Computed values

| compound | symmetry | case | experiment | theory | remark | V/N [Å3/atom] |
|---|---|---|---|---|---|---|
| Ba6SnS8 | Fm-3m | - | - | r2SCAN | - | 33.6 |
| HgTe | F-43m | +1.2% biaxial strain in the (001) plane | unstrained HgTe (F-43m): volume = 34.01 Å³/atom (diffraction) | LAK | - | 38.2 |
| AlHO<sub>3</sub>Sr<sub>2</sub> | I4mm | +3% (110) biaxial strain | - | PBEsol | - | 13.4 |
| Cu6InGa | P-6m2 | - | - | PBEsol | - | 12.8 |
| H<sub>3</sub>IS | R3m | - | - | HSE06+D3 | - | 18.7 |
| ordered Mg<sub>0.2</sub>Cd<sub>0.2</sub>Zn<sub>0.6</sub>S | R3m | - | - | SG4 | - | 20.9 |
| wurtzite gallium(III) phosphide | P6<sub>3</sub>mc | -1.5% (11-20) biaxial strain | unstrained GaP (F-43m): volume = 20.24 Å³/atom (diffraction) | PET-MAD-S 1.6 (machine-learned potential) | - | 19.8 |
| Na2CoSnO4 | P2/m, monoclinic | - | - | PBEsol | - | 11.4 |
| Au<sub>2</sub>Se<sub>3</sub>Si | Cc | - | - | OFR2 | - | 23.5 |
| Pb6CdSTe6 | R3m | +0.75% biaxial strain in the (0001) plane | - | GFN1-xTB (tight binding) | - | 29.0 |
| ordered Sc<sub>0.4</sub>In<sub>0.2</sub>Ga<sub>0.4</sub>N | I4mm | - | - | PET-OMAD-S (machine-learned potential) | - | 10.9 |
| Al<sub>3</sub>PtTa<sub>2</sub> | P6<sub>3</sub>/mmc | - | - | SevenNet-l3i5 (machine-learned potential) | - | 15.7 |
| PdRuZn<sub>2</sub> | P4/mmm | - | - | r2SCAN | - | 13.6 |
| lutetium orthoniobate | P4/nbm | - | - | PBEsol | - | 11.5 |
| ordered Mg<sub>0.2</sub>Zn<sub>0.8</sub>Se<sub>0.6</sub>Te<sub>0.4</sub> | Cm | +1% (001) biaxial strain | - | PET-MAD-S 1.6 (machine-learned potential) | - | 26.0 |
| Ta4AlW5 | P4/mmm | - | - | PBEsol | - | 16.3 |
| LiPtSiY | F-43m | - | - | PET-OMat-S+D3(BJ) (machine-learned potential) | - | 16.1 |
| Co<sub>2</sub>Fe<sub>2</sub>NiPt | P4/mmm | - | - | PBEsol | - | 11.7 |
| AuBaBiSr | F-43m | - | - | PET-MAD-S 1.6 (machine-learned potential) | - | 34.2 |
| Ba2Ga2AlSi | P-4m2 | - | - | HISS | - | 27.8 |
| Cu2SiS3 | Imm2 | - | - | r2SCAN | - | 17.4 |
| ordered W<sub>0.75</sub>Mo<sub>0.25</sub>Se<sub>0.5</sub>Te<sub>1.5</sub> | P3m1 | +2.4% strain applied along the [1-100] axis | - | r²SCAN+rVV10 | - | 24.7 |
| Zr2Fe | Cmcm | - | Zr2Fe (I4/mcm): volume = 19.01 Å³/atom (diffraction) | r2SCAN | doubtful | 18.9 |
| H<sub>6</sub>IrLa | R-3m | +1.2% (11-20) biaxial strain | - | r2SCAN | - | 9.6 |
| La7Tl | Fm-3m | - | - | mBEEF | - | 33.2 |
| Al<sub>2</sub>GaP<sub>3</sub> | P3m1 | - | - | r2SCAN | - | 20.4 |
| indium gallium zinc oxide | R3m | -4.5% strain applied along the [11-20] axis | - | HSE06 | - | 11.5 |
| H<sub>3</sub>Nb<sub>2</sub>TaTe<sub>6</sub> | Cm | - | - | HSE06+D3(BJ) | - | 18.6 |
| As<sub>3</sub>Ba<sub>2</sub>I<sub>3</sub>Ra<sub>4</sub> | P-1 | - | - | PET-MAD-S 1.6 (machine-learned potential) | - | 45.3 |
| sulphuryl chloride | Fdd2 | pressurized to 2 GPa | - | PET-OMat-S+D3(BJ) (machine-learned potential) | - | 18.9 |
| Pd<sub>2</sub>Pt | Cmcm | -1.5% strain applied along the [001] axis | - | r²SCAN-L | - | 15.4 |
| ordered Mg<sub>0.5</sub>Hg<sub>0.5</sub>O | R-3m | - | - | PBEsol+D3(BJ) | - | 13.0 |